{"formula": "SeSn", "case": "2D sheet, in-plane εxx = εyy = +1%", "xc": "PBEsol", "mean distance to the nearest neighbour [Å]": 2.682, "height between the outermost atoms [Å]": 2.698, "shortest distance from Sn to its first shell of neighbours [Å]": 2.682, "longest distance from Sn to its first shell of neighbours [Å]": 3.128}
{"formula": "Na₂O₃Te", "sg": "Pma2, No. 28", "case": "uniaxial strain ∥ [100]: +1.5%, transverse dimensions constant", "xc": "RPBE", "mean electron effective mass [electron masses]": 1.00}
{"formula": "Ge₅S₂Se₃", "sg": "R3̄m, No. 166", "xc": "PET-OMat-S (machine-learned potential)", "elastic constant C44 [GPa]": 50.59}
{"formula": "Hf₅N₆Nb", "sg": "C2/m, No. 12", "case": "+2% [100] uniaxial strain", "xc": "PBEsol", "density of states within about 0.4 eV of the Fermi level [states/eV per atom]": 0.314, "energy relative to the unstrained cell [meV/atom]": 5.687, "uniaxial stress, positive in tension [GPa]": 8.189}
{"formula": "YSc2AlN4", "sg": "I4/mmm", "xc": "SevenNet-l3i5 (machine-learned potential)", "volume [Å³ per atom]": 11.8}
{"formula": "In₂N₅Sc₃", "sg": "I4/mmm, No. 139", "case": "+1% (001) biaxial strain", "xc": "RPBE", "energy relative to the unstrained cell [meV/atom]": 2.125, "mean in-plane stress, positive in tension [GPa]": 2.832}
{"formula": "Mo2Se3Te", "sg": "P3m1", "case": "+2.4% biaxial strain in the (0001) plane", "measured": "Mo2Se3Te (alloy, P63/mmc): optical gap 1.42 eV (1 layer, photoluminescence peak)", "xc": "PBE+D3(BJ)", "remark": "doubtful: the gap is so narrow that the bands may be crossed or inverted", "computed band gap [eV]": 0.08}
{"formula": "MoSe₂Te₂W", "sg": "P3m1, No. 156", "case": "+0.75% (0001) biaxial strain", "xc": "rVV10", "energy relative to the unstrained cell [meV/atom]": 1.397, "mean in-plane stress, positive in tension [GPa]": 1.221}
{"formula": "monoclinic NiP2", "sg": "C2/c", "case": "+0.8% biaxial strain in the (100) plane", "xc": "LDA", "remark": "without LO-TO splitting", "highest zone-center phonon frequency [cm⁻¹]": 461}
{"formula": "Co₃NiSi₈", "sg": "Pmmm, No. 47", "case": "uniaxial strain ∥ [001]: +3%, transverse dimensions constant", "xc": "LDA", "density of states within about 0.4 eV of the Fermi level [states/eV per atom]": 0.303}
{"formula": "Sn2S3Se", "case": "sheet", "xc": "HSE06", "remark": "doubtful: the cells may differ in a second way, such as a distortion that only some of them made, so their differences needn't come from the stated change", "computed band gap [eV]": 1.84}
{"formula": "Cl₇ISr₄", "sg": "Pm, No. 6", "xc": "LDA", "remark": "without LO-TO splitting", "highest zone-center phonon frequency [cm⁻¹]": 232}